Simulation summary

With DFT-HSE06, we obtain for rocksalt NaI (remark: of the electrons alone, at long wavelengths) a refractive index of 1.77 and a n_max − n_min of 0.000. Experimentally, it has a refractive index of 1.774 (powder, at 589 nm, grain immersion in white light). Calculations on lawrencite (FeCl2) (on the r2SCAN+U+rVV10 structure) with r²SCAN+U+rVV10 with independent particles and HSE06's gap, at 589 nm yield a refractive index of 1.93 and a n_max − n_min of 0.0966. In the lab, FeCl2 (R-3m) shows a refractive index of 1.57 (lawrencite, at 589 nm).